DFT results

Calculations on cubic AlSb (space group F-43m, #216) (ε_[111] = -0.5%, uniaxial) with GGA-PBEsol yield a cell length a of 6.163 angstrom, a crystal density of 4.221 g/cc, an average nearest-neighbor distance of 2.664 angstrom, a d_min(Sb–first shell) of 2.664 angstrom, a longest center-to-vertex distance in the Sb coordination polyhedron of 2.670 angstrom and an average transverse strain of 0.113 %. Measurements on unstrained AlSb (F-43m) find a = 6.14 Å (300 K) and a density of 4.26 g/cm³ (300 K).
Calculations on hexagonal Ni7Al2Ge2 (space group P-6m2, #187) with GGA-PBEsol yield a cell length a of 3.936 angstrom, a lattice parameter c of 9.799 angstrom, a crystal density of 7.707 g/cc and an average nearest-neighbor distance of 2.349 angstrom.
Calculations on cubic Fe7Ni (space group Im-3m, #229) with GGA-PBE yield a cell length a of 5.719 angstrom, a crystal density of 7.983 g/cc, an average nearest-neighbor distance of 2.476 angstrom, a d_min(Fe–first shell) of 2.476 angstrom and a longest center-to-vertex distance in the Fe coordination polyhedron of 2.476 angstrom.
Calculations on Ge3Si5C5Sn3 (space group P3m1) (-1% uniaxial strain along [1-100]) with rev-vdW-DF2 yield a cell length a of 3.351 angstrom, a lattice parameter c of 26.70 angstrom, a crystal density of 4.920 g/cc, an average nearest-neighbor distance of 2.081 angstrom, a d_min(C–first shell) of 1.853 angstrom and a longest center-to-vertex distance in the C coordination polyhedron of 2.213 angstrom.
Calculations on orthorhombic Ti2NbVO8 (space group Cmm2, #35) (at 3 GPa) with GGA-PBEsol yield a cell length a of 6.499 angstrom, a lattice parameter b of 6.529 angstrom, a lattice parameter c of 5.901 angstrom, a crystal density of 4.876 g/cc, an average nearest-neighbor distance of 1.944 angstrom and a d_min(Nb–first shell) of 1.964 angstrom.
With GGA-PBEsol, we obtain for Li2SrNb2O7 (space group I4/mmm) (-3% biaxial strain in the (001) plane) a cell length a of 3.829 angstrom, a lattice parameter c of 18.79 angstrom, a crystal density of 4.815 g/cc, an average nearest-neighbor distance of 2.014 angstrom, a d_min(Sr–first shell) of 2.703 angstrom and a longest center-to-vertex distance in the Sr coordination polyhedron of 2.707 angstrom. When unstrained Li2SrNb2O7 (I4/mmm) is measured, a = 3.958, c = 18.011 Å (diffraction).
With GGA-PBEsol, we obtain for PdIn (space group Pm-3m) (at 7.5 GPa) a cell length a of 3.198 angstrom, a crystal density of 11.24 g/cc, an average nearest-neighbor distance of 2.769 angstrom, a d_min(In–first shell) of 2.769 angstrom, a longest center-to-vertex distance in the In coordination polyhedron of 2.769 angstrom and a volumetric strain of -4.667 %. When PdIn (B2, Pm-3m) at ambient pressure is measured, a = 3.25 Å.
Calculations on orthorhombic In3GaTe2Se2 (space group F222, #22) with GGA-PBE yield a cell length a of 7.054 angstrom, a lattice parameter b of 11.70 angstrom, a lattice parameter c of 11.80 angstrom, a crystal density of 5.643 g/cc, an average nearest-neighbor distance of 2.915 angstrom and a d_min(In–first shell) of 2.656 angstrom.